DFT results

- Ni3Fe2 (space group Fdd2, no. 43): r²SCAN EFG Vzz (Fe) -1.71 ×10²¹ V/m², asymmetry parameter of the electric field gradient at Fe 0.39
- GeTe (space group Pmmn): HSE06 calculated band gap Eg 0.51 eV [lab value: GeTe (distorted rock salt, R3m): band gap = 0.6 eV]